Simulation summary

* CaPd2Ge2 [I4/mmm, tetragonal], bismuth replacing germanium (BiGe), ε_biaxial = -1.5%, strain plane (001) in the ordered-cell basis, doping level 1/10: DFT (PBE) lattice constant a 4.289 Å, c-axis lattice parameter 10.60 Å, average of the 5 shortest interatomic distances from the doping site 2.771 Å, change in average atomic volume 2.360 %
* antifluorite Na2S: DFT (PBE) lattice constant a 6.559 Å; vs experiment: a = 6.539 Å (antifluorite)
* WO3 [Cmcm, orthorhombic], vanadium replacing tungsten, 1 out of 8: DFT (PBE) lattice constant a 5.487 Å, length of lattice vector b 5.520 Å, c-axis lattice parameter 7.524 Å, average of the 6 shortest interatomic distances from the doping site 1.926 Å, change in average atomic volume -0.941 %
* Pb4SnSe4Te [Cm, monoclinic]: DFT (PBEsol) lattice constant a 7.519 Å, length of lattice vector b 4.341 Å, c-axis lattice parameter 17.90 Å
* Cr3Fe3Ir2 [P-6m2, hexagonal], manganese replacing iron (MnFe), 1 out of 9: DFT-LDA (remark: doubtful) lattice constant a 5.089 Å, c-axis lattice parameter 4.012 Å, average of the 12 shortest interatomic distances from the doping site 2.513 Å, change in average atomic volume 0.161 %
* rutile NiF2, iron replacing nickel (FeNi), 1 out of 8: DFT (PBEsol) lattice constant a 4.643 Å, c-axis lattice parameter 3.062 Å, average of the 6 shortest interatomic distances from the doping site 2.014 Å, change in average atomic volume 1.334 %
* layered hexagonal AlN [P63/mmc, hexagonal]: DFT (PBE) lattice constant a 3.316 Å, c-axis lattice parameter 4.200 Å, crystallographic density Dx 3.405 g/cm^3, nearest-neighbor distance averaged over all atoms 1.914 Å, closest atom–atom distance 1.914 Å; vs experiment: AlN (hexagonal, P63mc): density 3.26 g/cm³ (theoretical)
* O3-NaCoO2, chlorine replacing oxygen (ClO), dopant: Cl, 7.14%: DFT (PBE) lattice constant a 2.981 Å, c-axis lattice parameter 15.94 Å, average of the 3 shortest interatomic distances from the doping site 2.231 Å, change in average atomic volume 5.326 %
* Ag2CeYSe4 [C2/m, monoclinic]: DFT (PBEsol) lattice constant a 12.54 Å, length of lattice vector b 4.198 Å, c-axis lattice parameter 7.259 Å
* half-Heusler LiCdP: DFT (PBE) lattice constant a 6.132 Å, crystallographic density Dx 4.330 g/cm^3, nearest-neighbor distance averaged over all atoms 2.655 Å, mean Cd–neighbor distance (4 nearest neighbors) 2.655 Å; vs experiment: a = 6.087 Å (MgAgAs type)
* In2Al2S5O [C2, monoclinic]: DFT (PBEsol) lattice constant a 10.73 Å, length of lattice vector b 6.114 Å, c-axis lattice parameter 6.413 Å, lattice parameter β (conventional cell) 122.5 degrees
* ordered Cd0.5Hg0.5S0.5Se0.5 [R3m, rhombohedral]: r2SCAN meta-GGA lattice constant a 4.274 Å, c-axis lattice parameter 20.89 Å
* L11 PtCu [R-3m, rhombohedral], silver replacing copper (AgCu), dopant: Ag, 12.5%: DFT (PBEsol) lattice constant a 2.702 Å, c-axis lattice parameter 13.04 Å, average of the 12 shortest interatomic distances from the doping site 2.715 Å, change in average atomic volume 2.078 %
* CuPt-ordered In2PAs [R3m]: DFT (PBEsol) lattice constant a 4.229 Å, c-axis lattice parameter 20.78 Å
* wurtzite CdS [P63mc, hexagonal]: r2SCAN meta-GGA lattice constant a 4.168 Å, c-axis lattice parameter 6.774 Å; vs experiment: a = 4.136, c = 6.714 Å
* TaNbMo2O11 [R3m, rhombohedral]: PBE+D3(BJ) lattice constant a 5.674 Å, c-axis lattice parameter 25.25 Å, crystallographic density Dx 4.541 g/cm^3, nearest-neighbor distance averaged over all atoms 1.812 Å, mean interlayer d-spacing 8.417 Å